{"formula": "tetragonal Mo3Si4", "sg": "No. 139", "xc": "DFT-HSE06", "average volume per atom [Å3/atom]": 13.5}
{"formula": "Pb6S5Se", "sg": "C2/m", "xc": "SevenNet-l3i5 (machine-learned potential)", "average volume per atom [Å3/atom]": 27.6}
{"formula": "trigonal CaAg2Te2", "sg": "No. 164", "xc": "MS2", "average volume per atom [Å3/atom]": 26.7}
{"formula": "rhombohedral KBrCl2", "sg": "No. 166", "xc": "DFT-r2SCAN", "average volume per atom [Å3/atom]": 28.9}
{"formula": "ScPt2Si2", "sg": "C2/m", "xc": "HSE12", "average volume per atom [Å3/atom]": 16.3}
{"formula": "trigonal Sn4Cd2SeTe5", "sg": "No. 156", "xc": "DFT-PBEsol", "average volume per atom [Å3/atom]": 28.9}
{"formula": "tetragonal ZrScInAl", "sg": "No. 139", "xc": "DFT-PBEsol", "average volume per atom [Å3/atom]": 20.0}
{"formula": "beta-beryllium nitride", "xc": "PBEsol+D3(BJ)", "average volume per atom [Å3/atom]": 6.7, "experiment": "Be3N2 (Ia-3): volume 6.75 Å³/atom (diffraction)"}